Simulation summary

- Li2Ta2OSeF8 (P4/n): r2SCANh E_f -3.14 eV atom⁻¹
- lithiated spinel LCO: r2SCAN meta-GGA E_f -1.75 eV atom⁻¹ [experiment: LiCoO2 (R-3m): formation enthalpy -679.6 kJ/mol, or -1.761 eV/atom (powder, 300 K)]
- Al5CsMg6Te14 (P1, no. 1): r2SCANh E_f -0.91 eV atom⁻¹
- Li3MoO4 (Pc, no. 7): r2SCAN+U E_f -2.20 eV atom⁻¹
- F12Fe2KLi2Rb3 (Pn-3m, no. 224): r2SCAN meta-GGA E_f -2.97 eV atom⁻¹
- Mg2O3V (C2/m, no. 12): r2SCAN+U E_f -2.74 eV atom⁻¹
- CaPt3S4 (Pm-3n, no. 223): r2SCAN meta-GGA E_f -0.95 eV atom⁻¹
- Ge2PbSnTe4 (Cm, no. 8): HSE06 hybrid DFT E_f -0.20 eV atom⁻¹
- Cr2FO4 (P4/n, no. 85): r2SCAN meta-GGA E_f -2.17 eV atom⁻¹
- BaCsK4 (P-3m1, no. 164): r2SCAN meta-GGA E_f 0.04 eV atom⁻¹
- BaPbMnTiO6 (R3m): r2SCAN+U E_f -2.49 eV atom⁻¹
- CaHf2Sn4 (I4/mmm): r2SCAN meta-GGA E_f -0.30 eV atom⁻¹